DFT results

With the RPA on the volume (on PBEsol's orbitals), we obtain for Na2BeO2 (Fmmm) a volume by the RPA of 10.78 Å³ per atom. When Na2BeO2 (P21) is measured, the volume is 11.89 Å³/atom (diffraction).
Calculations on CKN (R3m) with r2SCAN yield a volume of 19.3 Å³ per atom.
With r2SCAN+U, we obtain for O₃TiZr (Ibca) a formation energy of -3.29 eV per atom.
Calculations on Zn2Au2O3 (P2/c) with r2SCAN yield a volume of 13.4 Å³ per atom.